Crystal, Space group, Case, Theory, Remark, Result, observed
thenardite (Na2SO4), -, -, r2SCAN meta-GGA, doubtful, directionally averaged hole effective mass (harmonic mean) 4.088 m₀, -
ZrO2, P42/nmc, +3% uniaxial strain along [110], DFT (PBEsol), doubtful, directionally averaged hole effective mass (harmonic mean) 1.367 m₀, -
Cu8O2SeS, "F-43m, no. 216", -2% isotropic strain within the (001) plane, rev-vdW-DF2, -, directionally averaged hole effective mass (harmonic mean) 0.369 m₀, -
CuBiSbCl, R3m, at 1 GPa, DFT (PBE), doubtful, directionally averaged hole effective mass (harmonic mean) 0.201 m₀, -
CdNiCl4, "C2/m, no. 12", -, rVV10, -, directionally averaged hole effective mass (harmonic mean) 1.405 m₀; Voigt–Reuss–Hill shear modulus 13.61 GPa; Young's modulus E in the Hill approximation 35.24 GPa; maximum site-projected spin moment 1.495 μB; polycrystalline Poisson's ratio ν (Hill average) 0.294, -
HfSn3S8, -, sheet, rSCAN, -, directionally averaged hole effective mass (harmonic mean) 0.379 m₀, -
NaAsF6, "R-3, no. 148", -, DFT (PBE), doubtful, directionally averaged hole effective mass (harmonic mean) 5.449 m₀, -
SrLa2P2Cl2, "Cc, no. 9", -, DFT (PBEsol), -, directionally averaged hole effective mass (harmonic mean) 0.673 m₀, -
Sr4AlVO8, "C2/m, no. 12", -, DFT (PBE), doubtful, directionally averaged hole effective mass (harmonic mean) 3.132 m₀, -
ordered SnS0.6Se1.4, "Cm, no. 8", +1.6% isotropic strain within the (010) plane, PBE+D3(BJ), doubtful, directionally averaged hole effective mass (harmonic mean) 0.381 m₀, -
Cd6S3Se2Te, "Cm, no. 8", "ε_[100] = -0.5%, uniaxial", DFT-LDA, doubtful: the gap is so narrow that the bands may be inverted, directionally averaged hole effective mass (harmonic mean) 0.158 m₀, -
ScIn2GaO6, "R3, no. 146", -, DFT (PBE), doubtful, directionally averaged hole effective mass (harmonic mean) 1.619 m₀, -
Zn3SSeTe, P3m1, +0.75% biaxial strain in the (0001) plane, GLLB-SC, -, directionally averaged hole effective mass (harmonic mean) 0.263 m₀, -
ordered In0.375Al0.625P, "P3m1, no. 156", -, DFT (PBEsol), -, directionally averaged hole effective mass (harmonic mean) 0.353 m₀, -
Ba2NI, "R-3m, no. 166", -, DFT-LDA, -, directionally averaged hole effective mass (harmonic mean) 1.406 m₀, -
GaAlO3, "Cm, no. 8", +4.5% axial strain along [100] at fixed cross-section, GLLB-SC, doubtful, directionally averaged hole effective mass (harmonic mean) 6.601 m₀, -
InB2N3, Fmm2, -, r²SCAN+rVV10, -, directionally averaged hole effective mass (harmonic mean) 1.075 m₀, -
CsPbBr3, Pm-3m, on the lattice of CsHgBr3, LAK, -, directionally averaged hole effective mass (harmonic mean) 0.129 m₀, unstrained CsPbBr3 (Pnma): hole mass = 0.26 m_e (angle-resolved photoelectron spectroscopy)
cubic CsO4Cl, -, "ε_[110] = +1%, uniaxial", DFT (PBE), doubtful, directionally averaged hole effective mass (harmonic mean) 4.280 m₀, -
ordered Ge1.5Sn1.5N4, "R-3m, no. 166", -, PBE+D3(BJ), -, directionally averaged hole effective mass (harmonic mean) 0.717 m₀, -
beta-SiC, -, -, SCAN, -, directionally averaged hole effective mass (harmonic mean) 0.474 m₀, hole mass = 0.45 m_e (3C)
TiSiO4, Ima2, at 3 GPa, DFT (PBEsol), doubtful, directionally averaged hole effective mass (harmonic mean) 1.808 m₀, -
Ca3In2As4, "Pnnm, no. 58", -1.5% isotropic strain within the (010) plane, DFT (PBEsol), doubtful: the gap is so narrow that the bands may be inverted, directionally averaged hole effective mass (harmonic mean) 0.079 m₀, -
ordered AlP0.75As0.25, "Amm2, no. 38", -, DFT (PBE), -, directionally averaged hole effective mass (harmonic mean) 0.306 m₀; Voigt–Reuss–Hill shear modulus 45.27 GPa; Young's modulus E in the Hill approximation 114.0 GPa; polycrystalline Poisson's ratio ν (Hill average) 0.259; Vickers hardness predicted by an empirical model 6.836 GPa, -
AlNbO4, "P-4m2, no. 115", 5 GPa, GLLB-SC, -, directionally averaged hole effective mass (harmonic mean) 1.099 m₀, -
SrPbTi2O6, "P4/mmm, no. 123", "(001) plane strained biaxially by +2%, remaining dimensions unchanged", r²SCAN+rVV10, doubtful, directionally averaged hole effective mass (harmonic mean) 1.508 m₀, -
InGaO3, "Cm, no. 8", "ε_[010] = +0.75%, uniaxial", DFT (PBEsol), doubtful, directionally averaged hole effective mass (harmonic mean) 3.443 m₀, -
YScAl2O6, "P21/c, no. 14", -, DFT (PBEsol), -, directionally averaged hole effective mass (harmonic mean) 1.157 m₀, -
In3GaAl2P6, "P3m1, no. 156", shear strain of +1.12% between the [11-20] and [0001] directions, DFT-LDA, -, directionally averaged hole effective mass (harmonic mean) 0.238 m₀; E_strained − E_unstrained 0.312 meV/atom; τ 0.398 GPa, -
PbHgSe2, "P3m1, no. 156", -, DFT (PBEsol), -, directionally averaged hole effective mass (harmonic mean) 0.534 m₀, -
Ge2SSe, P21/m, -, TASK, -, directionally averaged hole effective mass (harmonic mean) 0.589 m₀, -
AlBN2, "P-6m2, no. 187", 6 GPa, DFT-LDA, -, directionally averaged hole effective mass (harmonic mean) 1.623 m₀, -